DFT-PBEsol run on K4P2Zn [R-3m] finished: length of lattice vector a = 5.577 Å, unit-cell parameter c = 25.91 Å [experiment: a = 5.664 Å (single crystal, single-crystal X-ray diffraction)]
DFT-PBEsol run on Al4As5Ga2P [P3m1] finished: length of lattice vector a = 3.988 Å, unit-cell parameter c = 19.52 Å
DFT-PBE run on InN6Sc3Y2 [Pm] finished: length of lattice vector a = 6.625 Å, b = 4.722 Å, unit-cell parameter c = 6.641 Å
PBE+D3(BJ) run on MoSe4W [P-6m2], substitutional phosphorus impurity at the selenium site (P_Se) (next to 3 W), sublattice concentration 1/16 finished: length of lattice vector a = 3.281 Å, unit-cell parameter c = 12.54 Å, avg. dopant–NN distance (3 neighbors) = 2.413 Å, change in cell volume per atom = -1.412 %
DFT-PBEsol run on lead(IV) sulfide (PbS2) [I4/mcm], substitutional arsenic impurity at the sulfur site (As_S), sublattice concentration 1/16 finished: length of lattice vector a = 6.060 Å, unit-cell parameter c = 7.506 Å, average distance from the dopant site to its nearest neighbor = 2.245 Å, change in cell volume per atom = 0.474 %
DFT-PBEsol run on Co2HfSi2 [I4/mmm] finished: length of lattice vector a = 3.698 Å, unit-cell parameter c = 9.554 Å, crystal density = 8.959 g/cc, mean NN distance = 2.349 Å, shortest nearest-neighbor distance = 2.222 Å
DFT-PBEsol run on zinc-blende boron nitride, substitutional oxygen impurity at the nitrogen site (O_N), sublattice concentration 1/27 finished: length of lattice vector a = 3.611 Å, avg. dopant–NN distance (4 neighbors) = 1.653 Å, change in cell volume per atom = 0.337 %
DFT-PBE run on CLiNO [Cm] finished: length of lattice vector a = 5.716 Å, b = 3.299 Å, unit-cell parameter c = 5.149 Å, crystal density = 1.800 g/cc, mean NN distance = 1.446 Å, Li–neighbour distance averaged over the 6 closest atoms = 2.247 Å
DFT-PBEsol run on GaAl3O6 [Pm] finished: length of lattice vector a = 5.294 Å, b = 3.056 Å, unit-cell parameter c = 6.102 Å, crystal density = 4.333 g/cc, mean NN distance = 1.879 Å, β (conventional cell) = 106.8 deg
PBE+D3(BJ) run on In2SbBi [P4mm] finished: length of lattice vector a = 4.892 Å, unit-cell parameter c = 14.28 Å, crystal density = 8.173 g/cc, mean NN distance = 3.068 Å, average interlayer spacing = 14.28 Å
DFT-PBEsol run on fcc cobalt finished: length of lattice vector a = 3.466 Å, crystal density = 9.398 g/cc, mean NN distance = 2.451 Å, shortest nearest-neighbor distance = 2.451 Å [experiment: a = 3.54 Å (γ, fcc, high-temperature phase), density = 8.8 g/cm³ (fcc, 298 K)]
DFT-PBEsol run on AsGa4P3 [Cm] finished: length of lattice vector a = 12.88 Å, b = 3.884 Å, unit-cell parameter c = 6.726 Å, crystal density = 4.478 g/cc, mean NN distance = 2.362 Å, β (conventional cell) = 100.0 deg
DFT-r2SCAN run on rock-salt VC [Fm-3m], Ta substituting for V, 1 in 16 finished: length of lattice vector a = 4.175 Å, avg. dopant–NN distance (6 neighbors) = 2.136 Å, change in cell volume per atom = 1.918 %
DFT-PBEsol run on Pd5InAs [P4/mmm], Co substituting for Pd (12-fold site), 1 in 20 finished: length of lattice vector a = 3.980 Å, unit-cell parameter c = 6.945 Å, avg. dopant–NN distance (12 neighbors) = 2.791 Å, change in cell volume per atom = -0.696 %
DFT-r2SCAN run on YInV2O8 [I-4] finished: length of lattice vector a = 4.974 Å, unit-cell parameter c = 11.07 Å
DFT-r2SCAN run on GeSi3 [R3m] finished: length of lattice vector a = 3.885 Å, unit-cell parameter c = 19.02 Å, crystal density = 3.143 g/cc, mean NN distance = 2.366 Å, shortest distance between non-H atoms = 2.353 Å
PBE+D3(BJ) run on W2S3Se [P-3m1], Br substituting for Se, 1 in 6 finished: length of lattice vector a = 3.180 Å, unit-cell parameter c = 24.70 Å, avg. dopant–NN distance (3 neighbors) = 2.641 Å, change in cell volume per atom = 0.064 %
rev-vdW-DF2 run on MoTe4W [P-6m2], substitutional bismuth impurity at the tungsten site (Bi_W), (0001)-oriented, in-plane biaxial strain of -1.6%, 1 of 4 sites doped finished: length of lattice vector a = 3.478 Å, unit-cell parameter c = 14.96 Å, avg. dopant–NN distance (6 neighbors) = 3.069 Å, change in cell volume per atom = 5.311 %
DFT-PBEsol run on PtPdSi [I-4m2] finished: length of lattice vector a = 4.035 Å, unit-cell parameter c = 5.589 Å, crystal density = 12.03 g/cc, mean NN distance = 2.454 Å, shortest nearest-neighbor distance = 2.454 Å
DFT-r2SCAN run on WMo3C4 [P63/mmc], S substituting for C (next to 6 Mo), 1 in 16 finished: length of lattice vector a = 5.875 Å, unit-cell parameter c = 5.745 Å, avg. dopant–NN distance (6 neighbors) = 2.340 Å, change in cell volume per atom = 2.195 %
DFT-r2SCAN run on CaO4Pd3 [Pm-3n] finished: length of lattice vector a = 5.769 Å [experiment: a = 5.747 Å (cubic NaPt3O4 type, powder, diffraction)]
DFT-PBEsol run on Ge3N8Sn3 [Pm], substitutional aluminum impurity at the germanium site (Al_Ge) (site 1 of 3), sublattice concentration 1/6 finished: length of lattice vector a = 8.427 Å, b = 3.250 Å, unit-cell parameter c = 8.463 Å, avg. dopant–NN distance (4 neighbors) = 1.880 Å, change in cell volume per atom = 0.744 %
DFT-PBEsol run on Mg2SnSiO6 [R3] finished: length of lattice vector a = 5.043 Å, unit-cell parameter c = 13.62 Å
DFT-PBE run on HfIrSi2 [Pmn21] finished: length of lattice vector a = 4.037 Å, b = 5.771 Å, unit-cell parameter c = 5.285 Å, crystal density = 11.51 g/cc, mean NN distance = 2.550 Å, shortest nearest-neighbor distance = 2.471 Å